Benchmark for CeSF (P4/nmm)

Volume. Measurements give 18.58 Å³/atom (diffraction) and 18.45 Å³/atom (diffraction). Calculations give 19.78 Å³/atom with vdW-DF2, 18.23 Å³/atom with SevenNet-l3i5 (machine-learned potential), 18.38 Å³/atom with PET-OMat-S (machine-learned potential), 18.23 Å³/atom with CHGNet 0.3.0 (machine-learned potential), 18.39 Å³/atom with r²SCAN, 18.43 Å³/atom with PBE, 18.26 Å³/atom with MACE-MPA-0 (machine-learned potential) and 17.32 Å³/atom with PBEsol.

Band gap. In the lab it is 2.3 eV (optical gap, tetragonal, PbFCl type, diffuse reflectance) and 2.08 eV (optical gap, at an unstated temperature, by optical spectroscopy). Calculations give 0.00 eV with mTASK, 0.00 eV with PBEsol, 0.00 eV with PBE, 0.00 eV with r²SCAN, 0.00 eV with vdW-DF2, 0.00 eV with LDA, 0.00 eV with OFR2, 0.00 eV with LDA (VWN), 0.00 eV with PBEsol+SOC, 2.02 eV with HSE06, 0.00 eV with MS-PBEl and 0.00 eV with r2SCAN+SOC.

Density. Measurements give 5.678 g/cm³ (tetragonal PbFCl type, X-ray density), 5.62 g/cm³ (tetragonal PbFCl type, 298 K, directly measured, not X-ray) and 5.67 g/cm³ (tetragonal PbFCl type, X-ray density). Calculations give 6.111 g/cm³ with PBEsol, 5.73 g/cm³ with PBE and 5.72 g/cm³ with r²SCAN.

Lattice constant c. Experiment gives 6.962 Å (single crystal, 293 K, single-crystal X-ray diffraction), 6.92 Å (PbFCl type, X-ray powder diffraction) and 6.95 Å (PbClF type). Calculations give 6.896 Å with PBEsol.

Lattice constant a. Experiment gives 3.993 Å, 4 Å (PbFCl type, X-ray powder diffraction) and 4.01 Å (PbClF type). Calculations give 3.882 Å with PBEsol.